DFT results

compound & space group & method & volume [Å³ per atom] & lab value \\
\hline
C12H16CaN12O16Rb2 & C2/m & r2SCAN+rVV10 & 10 & - \\
Fe2WO6 & Pnnm & r2SCAN+U & 11 & Fe2WO6 (Pbcn): volume 10.59 Å³/atom (diffraction) \\
Cs3Rb2InCl6 & C2/m & r2SCAN+rVV10 & 37 & - \\
C12H11N3O3 & P-1 & r2SCAN+rVV10 & 9 & - \\
C6H7Br4NTi & P21/c & r2SCAN+rVV10 & 15 & volume 15.21 Å³/atom (173 K, diffraction) \\
Ag5Os2Cl12 & P-1 & r2SCAN+rVV10 & 24 & - \\
K2Ca2USe6 & C2/m & r2SCAN+rVV10 & 31 & - \\
CH6CdCl3N3 & Pnma & r2SCAN+rVV10 & 15 & - \\
Ca2CuGa2 & C2/m & DFT (r2SCAN) & 22 & - \\
C20H22N2NiO10S2 & P-1 & r2SCAN+rVV10 & 10 & - \\
CaYbSbI & R3m & r2SCAN+rVV10 & 33 & - \\
Ca2RhPdSn4 & Amm2 & DFT (r2SCAN) & 23 & - \\
U2Ga3Al & P63/mmc & DFT (r2SCAN) & 19 & - \\
Hf4MnFe3 & P4/mmm & DFT (r2SCAN) & 16 & - \\
C19H16O2 & P21 & r2SCAN+rVV10 & 9 & - \\
Sc3Ag2In4 & C2/m & DFT (r2SCAN) & 21 & - \\
Tl2CaFeCl6 & P21/c & r2SCAN+U+rVV10 & 26 & - \\
AgNpO2(SeO3) (silver neptunyl(V) selenite) & P-1 & r2SCAN+U & 15 & volume 14.67 Å³/atom (193 K, diffraction) \\
YIr12B6 & R-3m & DFT (r2SCAN) & 13 & - \\
Ca5Sn3Br & C2/m & DFT (r2SCAN) & 30 & - \\
Nb3V8In & P3m1 & DFT (r2SCAN) & 15 & - \\
Nb2Fe3Si & P63/mmc & DFT (r2SCAN) & 13 & - \\
V2Ni3Si & P63/mmc & DFT (r2SCAN) & 12 & - \\
YFe3Ge2 & C2/m & DFT (r2SCAN) & 16 & - \\
Cu3ZnFe4O12 & Im-3 & r2SCAN+U & 10 & - \\
PmSnSbO6 & P-31c & DFT (r2SCAN) & 14 & - \\
YAuSi3 & P2/m & DFT (r2SCAN) & 19 & - \\
LuSc2N3 & P-3m1 & DFT (r2SCAN) & 12 & - \\
Mg4FeO5 & P-1 & r2SCAN+U & 10 & - \\
CrNi6Rh2 & C2/m & DFT (r2SCAN) & 12 & - \\
Li2CrVS4 & C2/m & DFT (r2SCAN) & 16 & - \\
CaLaIr2Zn & Imm2 & DFT (r2SCAN) & 21 & - \\